| compound | space group | system | method | remark | result | expt. |
|---|---|---|---|---|---|---|
| MnCrAl2 | Fm-3m | - | MACE-MPA-0 (machine-learned potential) | without LO-TO splitting | highest-frequency Γ mode without LO–TO splitting 281 1/cm | - |
| Pd2Ni3 | R-3m | - | SCAN | - | net magnetization 0.65 μB per atom | - |
| lutetium fluoride (LuF3) | P-3m1 | +4.5% shear deformation between [1-100] and [11-20] | PBEsol+D3(BJ) | - | computed Eg^dir 6.883 eV | - |
| Hf3As4 | I-43d | - | r²SCAN | - | formation energy from the elements -0.91 eV per atom | - |
| Si7C | P3m1 | -1.6% uniaxial strain along [11-20] | PET-MAD-S 1.6 (machine-learned potential) | - | E(ε) − E(0) 2.110 meV/atom; σ (uniaxial, tension positive) -2.408 GPa | - |
| lanthanum scandate (LaScO3) | P3m1 | - | GGA-PBE | - | volume 14.1 Å³/atom | LaScO3 (Pnma): volume 13.31 Å³/atom (diffraction) |
| CaFe2S4 | I4_1/amd | pressure: 9 GPa | r²SCAN | - | highest spin magnetic moment among all atomic sites 1.126 μB | - |
| TiIr3O8 | Cmmm | under uniaxial strain of +1% in the [001] direction | GGA-PBEsol | - | near-Fermi-level density of states (DOS, window half-width ≈ 0.4 eV) 0.407 states/eV per atom; E(ε) − E(0) 1.152 meV/atom; σ (uniaxial, tension positive) 3.593 GPa | - |
| ordered Sn0.375Si0.625 | R3m | (0001) in-plane biaxial strain of +0.8% | GFN1-xTB (tight binding) | - | E(ε) − E(0) 1.046 meV/atom; mean in-plane stress σ∥ (positive = tensile) 0.854 GPa | - |
| Zn2SiGeN4 | Pc | (001) in-plane biaxial strain of -2% | MACE-MPA-0 (machine-learned potential) | - | E(ε) − E(0) 9.722 meV/atom; mean in-plane stress σ∥ (positive = tensile) -6.955 GPa | - |
| Ta2WMoSe8 | Imm2 | - | rev-vdW-DF2 | - | volume 21.3 Å³/atom | - |
| TiHfC2 | P63mc | - | DFT-LDA | - | volume 13.4 Å³/atom | - |
| Li2IrOsO6 | R-3 | - | PET-OMat-S (machine-learned potential) | - | lowest optical-branch frequency at the BZ center (negative for an imaginary mode) 126.0 1/cm | - |
| zinc-blende ZnO | - | under uniaxial strain of +0.8% in the [111] direction | PET-MAD-S 1.6+D3(BJ) (machine-learned potential) | without LO-TO splitting | highest-frequency Γ mode without LO–TO splitting 397 1/cm | ZnO (P63mc): highest zone-centre phonon 552 cm⁻¹ (the silent B1 mode, at 10 K, by inelastic neutron scattering, on a single crystal) |
| TiNbC | R3m | - | MACE-MPA-0 (machine-learned potential) | without LO-TO splitting | highest-frequency Γ mode without LO–TO splitting 564 1/cm | - |
| hafnium silicate (HfSiO4) | C2/m | constrained to the HfTiO4 lattice | GGA-PBE | - | lowest optical-branch frequency at the BZ center (negative for an imaginary mode) -272.2 1/cm | - |
| BaCdBiF | P4/nmm | +2% uniaxial strain along [001], other dimensions held | GGA-PBE | - | average nearest-neighbor distance 2.888 angstrom; minimum first-shell coordination distance d_min of Cd 3.044 angstrom; distance from cadmium to the furthest atom in its first coordination sphere 3.330 angstrom | - |
| zinc-blende boron phosphide | - | - | GGA-PBEsol | without LO-TO splitting | highest-frequency Γ mode without LO–TO splitting 810 1/cm | highest zone-centre phonon 794 cm⁻¹ (zinc blende, 300 K, Raman scattering) |
| Cu6S4SeTe | P3m1 | - | PET-MAD-S 1.6 (machine-learned potential) | - | C44 16.37 GPa; Voigt-Reuss-Hill Poisson ratio ν_VRH 0.400; polycrystalline longitudinal sound velocity 4.514 km s⁻¹; transverse sound velocity vt of the polycrystalline aggregate 1.842 km s⁻¹; Debye temperature from elastic wave velocities 233.7 K | - |
| AgIn | Fd-3m | - | GGA-PBEsol | - | volume 20.3 Å³/atom | - |
| Mo3C2Si | P6_3/mmc | - | GGA-PBEsol | without LO-TO splitting | highest-frequency Γ mode without LO–TO splitting 627 1/cm | - |
| tin monoxide (SnO) | - | two-dimensional crystal, in-plane uniaxial ε = +2.25%, ⊥ shortest lattice translation, other dimensions kept constant | GGA-PBE | - | average nearest-neighbor distance 2.261 angstrom; z_max − z_min of the atomic positions 2.330 angstrom; minimum first-shell coordination distance d_min of O 2.261 angstrom; distance from oxygen to the furthest atom in its first coordination sphere 2.276 angstrom | - |
| wurtzite InSb | P63mc | -2% biaxial strain in the (0001) plane | r²SCAN | - | E(ε) − E(0) 8.851 meV/atom; mean in-plane stress σ∥ (positive = tensile) -2.085 GPa | - |
| Bi3SbSe6 | - | sheet | PW91 | doubtful | ionisation energy 5.73 eV | - |
| Rb2SrSnBr6 | P21/c | - | PBE+D3(BJ) | - | computed Eg^dir 1.746 eV | - |
| SnPbZr2O6 | Pmm2 | - | GGA-PBE | - | electron effective mass 0.36 m_e | - |
| ruthenium aluminide (RuAl) | P2_13 | constrained to the RuSi lattice | DFT-LDA | without LO-TO splitting | highest-frequency Γ mode without LO–TO splitting 450 1/cm | - |
| PtPdSi2 | Pmc21 | - | GGA-PBEsol | - | volume 14.8 Å³/atom | - |
| 1T-platinum disulfide | P-3m1 | constrained to the PtSe2 lattice | optB88-vdW | - | lowest optical-branch frequency at the BZ center (negative for an imaginary mode) 250.2 1/cm | - |
| CuInSn2P4 | I-4 | - | mBJ | - | computed energy band gap 0.84 eV | - |
| ScZnAlO4 | R3m | (0001) in-plane biaxial strain of +2% | PET-OMAD-S (machine-learned potential) | - | lowest optical-branch frequency at the BZ center (negative for an imaginary mode) 107.6 1/cm | - |
| CoNiGeSi | Pmm2 | - | SevenNet-l3i5 (machine-learned potential) | without LO-TO splitting | highest-frequency Γ mode without LO–TO splitting 404 1/cm | - |